Computed values

- SbVC2, free-standing 2D crystal: PBE lowest optical phonon at the zone centre (negative if imaginary) 101.5 cm⁻¹
- cubic lithium bismuthide, -2.25% strain along the [111] axis, no transverse cell relaxation: r²SCAN lowest optical phonon at the zone centre (negative if imaginary) 156.8 cm⁻¹
- Zr2PbCaO6 (Pmm2): MACE-MPA-0 (machine-learned potential) lowest optical phonon at the zone centre (negative if imaginary) 36.27 cm⁻¹
- Ni3PtGeSi3 (Pm): SevenNet-l3i5 (machine-learned potential) lowest optical phonon at the zone centre (negative if imaginary) 96.61 cm⁻¹
- Ca2Rb2Cl5Br (Cmmm): PBEsol lowest optical phonon at the zone centre (negative if imaginary) -42.26 cm⁻¹, mean electronic relative permittivity 2.754, long-wavelength refractive index (mean over directions) 1.659
- CuPdCoFe3 (Amm2): PET-OMat-S (machine-learned potential) lowest optical phonon at the zone centre (negative if imaginary) 132.9 cm⁻¹
- In2ZnLa2Li (P-6m2): PET-OMat-S (machine-learned potential) lowest optical phonon at the zone centre (negative if imaginary) -59.83 cm⁻¹
- Be2MgP2 (P-3m1), -2.4% strain along the [11-20] axis, no transverse cell relaxation: LDA lowest optical phonon at the zone centre (negative if imaginary) 164.2 cm⁻¹, mean electronic relative permittivity 9.716, long-wavelength refractive index (mean over directions) 3.117
- argutite (germanium dioxide), biaxially strained by -1% in the (001) plane: PBEsol lowest optical phonon at the zone centre (negative if imaginary) 148.5 cm⁻¹, mean electronic relative permittivity 4.367, long-wavelength refractive index (mean over directions) 2.090; vs lab value: unstrained GeO2 (P42/mnm): electronic permittivity 4.4 (along c); unstrained GeO2 (tetragonal, rutile, P42/mnm): refractive index 2.05
- Ti3CaBa2O9 (Cmm2): MACE-MPA-0 (machine-learned potential) lowest optical phonon at the zone centre (negative if imaginary) 83.55 cm⁻¹
- HgSiO3 (R32): SevenNet-l3i5 (machine-learned potential) lowest optical phonon at the zone centre (negative if imaginary) -89.08 cm⁻¹
- antimony trisulfide (C2/m), biaxially strained by +1.5% in the (001) plane: r2SCAN+D3(BJ) lowest optical phonon at the zone centre (negative if imaginary) 32.04 cm⁻¹, mean electronic relative permittivity 9.464, long-wavelength refractive index (mean over directions) 3.076; vs lab value: unstrained Sb2S3 (Pnma): refractive index 3.308 (at 1550 nm, crystalline state, ellipsometry); unstrained Sb2S3 (orthorhombic, Pnma): electronic permittivity 7.2 (in the basal plane)